Simulation summary

lanthanum yttrium sulfide [P3m1] was studied in DFT-LDA, where its bulk modulus B equals 73 GPa. WMo7N8 [P3m1] (-1.5% biaxial strain in the (0001) plane) was studied in GGA-PBE, where its average DOS within approximately ±0.4 eV of the Fermi level equals 0.422 states/eV per atom, its strain energy equals 9.748 meV/atom and its mean biaxial stress (tension positive) equals -9.556 GPa. Within GW (G0W0 from PBE), rutile titania [P4₂/mnm] is found to have a computed lowest direct band-gap energy E_dir of 3.196 eV. Experimentally, TiO2 (P42/mnm) has a smallest direct gap of 3.2 eV (rutile). Within GLLB-SC, Mo₄Se₃Te₅ [Pm] (under biaxial strain of -2% in the (001) plane) (remark: doubtful) is found to have a hole effective mass (harmonic mean over directions) of 0.806 mₑ. An isolated sheet of S₄SnZr (uniaxial strain of +2.4% in the sheet plane, transverse to the shortest primitive vector, no Poisson relaxation) was studied in PET-MAD-S 1.6 (machine-learned potential), where its frequency of the lowest Γ-point optical mode (negative values denote imaginary frequencies) equals 56.08 cm⁻¹. CdMnTe2 [P4/mmm] was studied in DFT-LDA (remark: not the ground state), where its average DOS within approximately ±0.2 eV of the Fermi level equals 0.368 states/eV per atom, its average band velocity magnitude at E_F equals 5.425 10⁵ m/s, its spin polarisation in the vicinity of the Fermi level equals 8.32 %, its Hill shear modulus equals 28.25 GPa, its isotropic Young's modulus in the Voigt–Reuss–Hill (VRH) scheme equals 73.50 GPa and its max. atomic spin moment m_s equals 4.272 μ_B. Within PET-MAD-S 1.6+D3(BJ) (machine-learned potential), HgSe₂Te₂Zn₃ [Pmm2] (uniaxially strained by +1% along [100]) is found to have a strain energy of 0.511 meV/atom and a uniaxial stress σ (positive in tension) of 0.605 GPa. Within MACE-MPA-0 (machine-learned potential), AlCoPtTi [Pmmm] (remark: without LO-TO splitting) is found to have a maximum zone-center phonon frequency (no LO-TO splitting) of 340 cm⁻¹. AgInW2O8 [I-4] was studied in GGA-PBE, where its density ρ equals 7.744 g/cm3, its ⟨d_NN⟩ equals 1.917 Å, its a equals 5.209 Å, its length of lattice vector c equals 11.35 Å and its mean distance between the tungsten site and the 4 closest atoms equals 1.817 Å. BaO₉Sr₂Ti₃ [P4/mmm] (under biaxial strain of +0.8% in the (001) plane) was studied in HSE03, where its computed band gap E_g equals 2.86 eV. N₂PV₆ [P3̄1m] was studied in GGA-PBEsol, where its volume per atom equals 11.6 Å^3/atom. Within MACE-MPA-0 (machine-learned potential), cristobalite-like boron phosphate is found to have a volume per atom of 11.1 Å^3/atom. When BPO4 (I-4) is measured, the volume is 10.38 Å³/atom (diffraction). An isolated sheet of cadmium(II) iodide was studied in HSE, where its computed band gap E_g equals 3.52 eV. AgCsO [I4/mmm] (I4/mmm starting geometry) was studied in HSE06@PBE, where its computed lowest direct band-gap energy E_dir equals 2.904 eV. Within r²SCAN, Ga₂NP [P3m1] is found to have a volume per atom of 15.6 Å^3/atom. Within DFT-LDA, LaNiGa2 [Cmmm] (at 3 GPa) is found to have a volume per atom of 18.2 Å^3/atom.